DFT results

| compound | space group | case | functional | remark | result | experiment |
|---|---|---|---|---|---|---|
| orthorhombic lanthanum tantalate | - | Hf substituting for La, 1/4 substitution | hybrid DFT (HSE06) | doubtful: it includes the strain energy of another functional's geometry | substitution energy 1.90 eV | - |
| Mg5LaY2 | I4/mmm | (100) surface, 13.2 Å film | hybrid DFT (HSE06) | - | density of states within about 0.2 eV of the Fermi energy 0.791 states/eV per atom | - |
| trigonal Cr<sub>3</sub>W<sub>5</sub>N<sub>8</sub> | P3m1, No. 156 | Ti substituting for Cr (site 1 of 3), 16.7% Ti-doped | BEEF-vdW | - | density of states within about 0.4 eV of the Fermi energy 0.483 states/eV per atom; spin polarization near E<sub>F</sub> 18.41 %; total spin moment per cell 9.646 μB; maximum site-projected spin moment 1.930 μB | - |
| AlAu<sub>2</sub> | - | thin (110)-oriented layer, about 10 Å thick, with copper in place of the outermost gold | DFT (LDA) | - | density of states within about 0.2 eV of the Fermi energy 0.259 states/eV per atom | - |
| trigonal Sn<sub>2</sub>TaS<sub>3</sub>Se<sub>3</sub> | P3m1, No. 156 | neutral antisite Se on the Sn sublattice (site 2 of 2), 36-atom cell, chemical potentials of the pure elements | r2SCAN+D3(BJ) | - | formation energy E<sub>f</sub> 2.14 eV | - |
| monoclinic Al<sub>2</sub>Ga<sub>3</sub>In<sub>3</sub>Sb<sub>8</sub> | Cm, No. 8 | - | DFT (r2SCAN) | - | a-axis length 7.716 Å; b-axis length 4.456 Å; c-axis length 29.28 Å | - |
| orthorhombic GaNi<sub>2</sub>AgF<sub>8</sub> | Cmmm, No. 65 | - | DFT-PBEsol | - | isotropic shear modulus μ (Hill approximation) 25.59 GPa; isotropic Young's modulus in the Voigt–Reuss–Hill (VRH) scheme 71.04 GPa; maximum site-projected spin moment 1.642 μB; Poisson's ratio (Voigt–Reuss–Hill average) 0.388; polycrystalline longitudinal elastic wave velocity v<sub>l</sub> 5.235 km/s; aggregate shear-wave velocity V<sub>S</sub> 2.239 km/s | - |
| (10-10)-oriented hexagonal Au<sub>2</sub>YMg surface | P6<sub>3</sub>/mmc, No. 194 | 8.0 Å slab | DFT (r2SCAN) | - | workfunction 3.81 eV | - |
| (111)-oriented L12 Rh<sub>3</sub>Ti surface | - | 6.6 Å slab | hybrid DFT (HSE06) | - | density of states within about 0.2 eV of the Fermi energy 0.637 states/eV per atom | - |
| monoclinic Bi<sub>3</sub>Sb<sub>2</sub>Se | C2/m, No. 12 | - | SOGGA | - | volume 29.5 Å³ per atom | - |
| delafossite silver aluminum oxide | R-3m, No. 166 | Se substituting for O, 1/26 substitution | hybrid DFT (HSE06) | - | calculated width of the largest electronic gap close to E<sub>F</sub> 2.568 eV; calculated HOMO-LUMO gap 2.568 eV | undoped AgAlO2 (3-layer polytype, R-3m): band gap = 3.2 eV (powder, diffuse reflectance) |
| Rb2ZnGe | Cmcm | neutral Li interstitial, 32-atom cell | DFT (r2SCAN) | doubtful: the moment doesn't fit the electron count, so bands are partly filled on this k-mesh | total spin moment per cell 0.750 μB; maximum site-projected spin moment 0.045 μB | - |
| LiTiSi2O6 | C2/c | (001) surface, 5.0 Å film | hybrid DFT (HSE06) | - | total magnetic moment per atom 0.10 Bohr magnetons per atom | - |
| tetragonal Al<sub>4</sub>Au<sub>3</sub>PdY<sub>2</sub> | P-4m2, No. 115 | - | SOGGA11 | - | density of states within about 0.4 eV of the Fermi energy 0.465 states/eV per atom | - |
| hexagonal ZnPdY | P-62m, No. 189 | - | DFT-PBEsol | - | volume 19.0 Å³ per atom | - |
| tetragonal Au<sub>2</sub>Y | I4/mmm, No. 139 | - | r2SCAN+D3(BJ)+SOC | - | density of states within about 0.4 eV of the Fermi energy 0.352 states/eV per atom | - |